Computed values

At the revTPSS level, the rutile HfO₂ (001) surface (4.8 Å thin film) shows an ionization energy of 4.68 eV. At the MS2 level, the AlAs (110) surface (10.0 Å thin film) shows a specific surface energy of 0.89 J/m2. According to DFT-LDA, a sheet of MnFeP2Te6 has a vacuum work function of 4.76 eV. According to PBE+D3(BJ), tr6-CaSi₂ has an electronic density of states near the Fermi level (within about 0.2 eV) of 0.168 states/eV per atom. At the GGA-PBE level, a neutral Si vacancy (next to 1 Ge, 1 Mo, 4 Si and 4 W) in MoW₂GeSi₅ in No. 8 (27 atoms per supercell, pure elements as reference) shows a defect formation enthalpy ΔHf of 2.50 eV. According to GGA-PBEsol, the CdMgSe₂ (112̄0) surface in No. 156 (6.5 Å thin film) has an ionization energy of 6.02 eV. According to HSE06@PBE, a neutral Zn-on-Cd antisite in MgCdZn2O4 in P3m1 (32-atom cell) has a theoretical maximum gap around the Fermi energy of 2.317 eV and a theoretical HOMO-LUMO gap of 2.317 eV. At the GGA-PBE level, the Al₅PAs₄ (112̄0) surface in No. 160 (4.0 Å thin film) shows an E_vac − E_CBM of 3.71 eV. At the GGA-PBE level, zinc-blende SiGe in F-43m shows a cell volume per atom of 22.1 Å³/atom. At the GGA-PBE level, the GaP (112̄0) surface in No. 166 (3.9 Å thin film) shows an average distance from each atom to its closest neighbor of 2.264 Å, a film thickness t from the outermost nuclear positions of 2.564 Å and a shortest interatomic distance of 2.212 Å. According to DFT-LDA, a neutral interstitial Li atom in MoWS₄ in No. 187 (cell size N_atoms = 24) has a theoretical maximum gap around the Fermi energy of 0.696 eV and a theoretical HOMO-LUMO gap of 0.000 eV. Experimentally, undoped MoWS4 (alloy, P63/mmc) has a band gap of 1.4 eV (photoluminescence at ambient conditions). According to GGA-PBEsol, the (10-10) surface of TiPdGe in P-62m (13.2 Å film) has a specific surface energy of 1.83 J/m2. According to PET-OMat-S (machine-learned potential), PdCo in No. 12 has a formation energy of 0.05 eV atom⁻¹. At the GGA-PBEsol level, a neutral Co vacancy (site 2 of 2) in Co₆MoTa in No. 187 (cell size N_atoms = 24) shows a mean outward displacement of first-shell atoms from the defect site of -0.015 Å and a maximum change in position of a host atom of 0.105 Å. At the HSE level, the (110) surface of stishovite (SiO₂) in No. 136 (6.0 Å thin film) shows a theoretical minimum direct energy gap of 5.813 eV. In the lab, bulk SiO2 (P42/mnm) shows an optical gap of 8.75 eV (single crystal, 290 K, optical absorption threshold). According to GGA-PBEsol, a neutral K vacancy (site 2 of 2) in WK₂O₄ in No. 12 (cell size N_atoms = 28) has a net magnetic moment of the simulation cell (spin only) of 1 μ_B and a largest atomic spin magnetic moment of 0.101 μ_B. According to PBE+D3(BJ), W2S3Se in P2/m has a directionally averaged hole effective mass (harmonic mean) of 0.689 m_e. According to PET-OMAD-S (machine-learned potential), V₂Hf₂CN₃ in No. 12 has a formation energy of -1.30 eV atom⁻¹. According to DFT-LDA, a neutral P vacancy in AlPO₄ in No. 82 (biaxially strained by -1.5% in the (001) plane, supercell of 48 atoms, pure-element chemical potentials) (remark: doubtful: it includes the strain energy of another functional's geometry) has a defect formation enthalpy ΔHf of 17.09 eV. According to MACE-MPA-0 (machine-learned potential), Ru₂BiTiO₆ in No. 146 has a bulk modulus B of 186 GPa. According to r²SCAN+D3(BJ), the Sc₂S₂Se (100) surface in No. 119 (7.5 Å thin film) has an ionization energy of 5.85 eV. At the DFT-LDA level, Al₂NiCu₅ in No. 224 (remark: doubtful: it includes the strain energy of another functional's geometry) shows a formation energy of -0.21 eV atom⁻¹. At the DFT-LDA level, a 2D sheet of TiOBr in No. 59 (thickness of 2 layers) shows an electronic density of states near the Fermi level (within about 0.2 eV) of 0.470 states/eV per atom. According to GGA-PBE, the (100) surface of PdNiGeSi in Pmn21 (8.4 Å film) has a specific surface energy of 1.27 J/m2. At the GGA-PBEsol level, c-BP shows a bulk modulus B of 169 GPa. In the lab, it shows a bulk modulus of 173 GPa (zinc blende, elastic measurements). At the GGA-PBEsol level, W substituting for Ta in TaNbP2 in Pmm2 (1 in 8) shows a lattice constant a of 3.284 Å, a unit-cell edge length b of 3.308 Å, a lattice parameter c of 5.684 Å, an avg. dopant–NN distance (6 neighbors) of 2.491 Å and a lattice volume change on a per-atom basis of -0.557 %. At the MACE-MPA-0 (machine-learned potential) level, In3AlO6 in Cm shows a bulk modulus B of 110 GPa. At the GGA-PBE level, the (10-10) surface of Zr3CN2 in P-3m1 (5.7 Å film) shows a specific surface energy of 2.60 J/m2. According to PBEsol+D3, a neutral In vacancy (next to 1 As and 3 Sb) in Ga₂In₃As₃Sb₂ in No. 8 (cell size N_atoms = 30) (remark: doubtful) has a net magnetic moment of the simulation cell (spin only) of 0.946 μ_B. At the rev-vdW-DF2 level, a 2D sheet of SnGeSe₂ in No. 11 (thickness of 2 layers) shows a cleaving energy of 0.48 J/m2. At the GGA-PBEsol level, a neutral Ru vacancy in In₂RuLi in No. 225 (32 atoms per supercell, pure elements as reference) shows a defect formation enthalpy ΔHf of -0.19 eV. According to WC, a neutral Pt vacancy in PtHfSi in No. 216 (24 atoms per supercell, pure elements as reference) (remark: doubtful: it includes the strain energy of another functional's geometry) has a defect formation enthalpy ΔHf of 3.50 eV.